Simulation summary

| crystal | space group | case | theory | remark | result | lab value |
|---|---|---|---|---|---|---|
| Ge₃Si | R3m | biaxial ε_∥ = -0.75%, (0001) plane | Tersoff (force field) | - | lowest q = 0 optical phonon frequency ν_opt (minus sign if imaginary) 121.5 cm^-1 | - |
| 33R-SiC | - | - | PET-OMat-S (machine-learned potential) | - | volume 10.5 Å3/atom | SiC (P3m1): volume 10.34 Å³/atom (diffraction) |
| VMoTiN₃ | Imm2 | at p = 6 GPa | SCAN | - | mean density of states in a window of roughly ±0.2 eV centred on E_F 0.598 states/eV per atom | - |
| Ni₄NdB | P6/mmm | - | GGA-PBE | - | volume 12.8 Å3/atom | volume 12.74 Å³/atom (diffraction) |
| FeNbSb | F4̄3m | - | r²SCAN | - | volume 17.4 Å3/atom | - |
| cubic AlP | - | biaxial ε_∥ = +1.6%, (001) plane | PET-OMat-S (machine-learned potential) | without LO-TO splitting | highest optical phonon frequency at Γ 420 cm^-1 | unstrained AlP (zincblende, F-43m): zone-centre TO phonon 54.5 meV, or 440 cm⁻¹ |
| AlInYN₃ | I4mm | at p = 10 GPa | r²SCAN | - | calculated minimum direct energy gap 1.441 eV | - |
| Co₂TiZrSi₄ | Pm | - | GGA-PBEsol | - | volume 13.3 Å3/atom | - |